Simulation summary

Task: estimate the an optimally tuned hybrid (PBE-based) result for RaSiO2S [P212121].
Answer: tuned short-range exact-exchange mixing parameter 41.3 % and second central moment of the Wannier function used in the tuning procedure 2.20 Å²

Q: What does r²SCAN give for rhombohedral Ti2SnB [R3m]?
A: The formation enthalpy is -0.52 eV per atom.

Task: estimate the r²SCAN result for elpasolite Rb2KScF6 [Fm-3m].
Answer: density 3.34 g/cm3, signed distance to the hull of all other phases (positive above) 10 meV/atom and cohesive energy 4.72 eV per atom

Q: What does r2SCAN+rVV10 give for triclinic SbAsTe3 [P1]?
A: The formation enthalpy is -0.01 eV per atom.

Task: estimate the r2SCAN+rVV10 result for cubic RbAsF6 [Fm-3m].
Answer: magnetization M 0.00 μ_B/atom

Task: estimate the r2SCAN+U result for wolframite-type NiMoO4 [P2/c].
Answer: magnetization M 0.00 μ_B/atom

Q: What does r²SCAN give for tetragonal SmYSb [I4/mmm]?
A: The density is 6.81 g/cm3, the signed distance to the hull of all other phases (positive above) is 19 meV/atom and the total DOS at the Fermi energy is 0.92 per eV per atom.

Q: What does r²SCAN give for hexagonal LiGaSi [P6_3mc]?
A: The magnetization M is 0.00 μ_B/atom.

Task: estimate the r²SCAN result for 6H-perovskite NaBa3Ru2O9.
Answer: magnetization M 0.00 μ_B/atom

Task: estimate the r2SCAN+rVV10 result for monoclinic ZrSe3 [P2_1/m].
Answer: volume 24.1 Å³/atom
When ZrSe3 (P21/m) is measured, the volume is 23.74 Å³/atom (diffraction).

Task: estimate the r2SCAN+rVV10 result for cubic K4SrU3O12 [Im-3m].
Answer: calculated direct band gap 2.41 eV

Q: What does r²SCAN give for Rb2PbO3 [Cmc21]?
A: The volume is 20.4 Å³/atom.
Experimentally, it has a volume of 20.34 Å³/atom (diffraction).

Q: What does r2SCAN+U give for rhombohedral AgVF6 [R-3]?
A: The volume is 13.9 Å³/atom.

Q: What does r²SCAN give for cubic Na2CdSn [F-43m]?
A: The formation enthalpy is -0.25 eV per atom.

Task: estimate the r2SCAN with independent particles and HSE06's gap, at long wavelengths result for orthorhombic CdSeO3 [Pnma] (gap: HSE06, wavelength: 589, thickness: 500).
Answer: n(0) (IPA) 1.97 and zero-frequency birefringence at the independent-particle level 0.128

Q: What does r²SCAN give for tetragonal BaMg2Zn2 [I4/mmm]?
A: The volume is 26.0 Å³/atom.

Task: estimate the r²SCAN result for Ca2MnNi3 [R-3m].
Answer: formation enthalpy -0.10 eV per atom

Q: What does r²SCAN give for monoclinic Cu3(OH)2F4 [P2_1/c]?
A: The formation enthalpy is -1.46 eV per atom.

Task: estimate the r2SCAN+rVV10 result for trigonal Pb2GaCl7 [P31m].
Answer: formation enthalpy -1.36 eV per atom

Task: estimate the r2SCAN+rVV10 result for Hg2InGa3Te8 [P-4].
Answer: density 6.36 g/cm3, signed distance to the hull of all other phases (positive above) 1 meV/atom and cohesive energy 2.73 eV per atom

Q: What does r²SCAN give for tetragonal Gd2Pd2Tl [P4/mbm]?
A: The density is 10.74 g/cm3, the signed distance to the hull of all other phases (positive above) is -33 meV/atom, the cohesive energy is 4.45 eV per atom and the total DOS at the Fermi energy is 0.53 per eV per atom.

Task: estimate the r2SCANh result for tetragonal Pb2TiTeO6 [P4mm].
Answer: calculated direct band gap 3.85 eV, density 7.48 g/cm3 and signed distance to the hull of all other phases (positive above) 72 meV/atom

Task: estimate the r²SCAN result for ThTcB4 [Cmmm].
Answer: G 189.4 GPa and Young's modulus of elasticity 448 GPa

Q: What does HSE give for trigonal NaBe2(BO3)F2 [P321]?
A: The calculated bandgap is 7.21 eV.